Computed values

B1 Cl1 Cu1 H4 O4 (space group P4/n), neutral chlorine antisite on the copper site, 44 atoms per supercell | r²SCAN (remark: doubtful) | total magnetization of the cell: 4 Bohr magnetons
Hf1 Se8 Ta2 Ti1, iodine substituting for selenium (site 1 of 8) in a sheet, 1/32 substitution | HISS (remark: doubtful) | workfunction: 5.33 eV
Ag1 F4 Sc1 (space group P2$_{1}$/c), (010) surface plane, 12.9 Å thick film | r²SCAN | calculated direct band gap: 2.866 eV
Cr2FeAl (space group F-43m), neutral Fe-on-Cr antisite (next to 4 Al and 4 Cr), 32-atom cell | GGA-PBEsol (remark: doubtful) | density of states within about 0.4 eV of the Fermi energy: 0.907 states/eV per atom | spin polarization near the Fermi level: -46.50 % | total magnetization of the cell: 6.323 Bohr magnetons | largest on-site spin moment: 1.204 Bohr magnetons
N5 Sc4 Y1 (space group I4/m), (100) surface plane, 10.8 Å thick film | GGA-PBEsol | electron affinity χ: 3.31 eV
Pd3 Rh2 (space group R-3m) | r²SCAN+D3(BJ) | density of states within about 0.2 eV of the Fermi energy: 1.629 states/eV per atom
RbI3 (space group Pnma), Ca substituting for Rb, 1 in 8 | HSE06 (remark: doubtful: it includes the strain energy of another functional's geometry) | energy of substitution: -0.40 eV
Hf1 Ir4 Zn2 Zr1 (space group P4/mmm), neutral zirconium vacancy, 32-atom simulation cell, with respect to the elemental phases | r²SCAN | defect formation energy: 5.25 eV
Al1 As1 S1 Si1, ultrathin sheet | GAM (remark: doubtful) | electron affinity χ: 3.47 eV
scheelite-type BaWO$_{4}$, zirconium substituting for tungsten, 1/8 substitution | HSE06 | energy of substitution: 3.57 eV
high-temperature hexagonal BaAl$_{2}$O$_{4}$, lead substituting for aluminum, 8.33% Pb doping | DD-r²SCANH (remark: doubtful) | calculated largest E$_{g}$ near the Fermi energy: 3.410 eV; vs experiment: BaAl2O4 (P63): optical gap 6.5 eV (roughly, at 10 K, by ultraviolet excitation spectroscopy, on a powder)
C5 Si4 Sn1 (space group Cm), boron substituting for carbon (site 2 of 5), 1/15 substitution | GGA-PBEsol | calculated largest E$_{g}$ near the Fermi energy: 0.940 eV | calculated energy of the lowest unoccupied state relative to the highest occupied state: 0.000 eV
Ta3Ag (space group Pm-3n) | PET-OMAD-S (machine-learned potential) | volume: 17.3 Å³ per atom
Ge2 Pd1 Ti2 (space group P4/mbm), lead substituting for germanium, 25% Pb doping | r²SCAN | density of states within about 0.4 eV of the Fermi energy: 0.756 states/eV per atom
Ni1 Si2 (space group I4/mmm), aluminum substituting for nickel, 1-in-8 doping, with -0.75% equibiaxial strain parallel to (001) | LDA | energy of substitution: 3.02 eV
K2Al2SeS3 (space group P1) | r²SCAN | average electron effective mass: 0.33 m0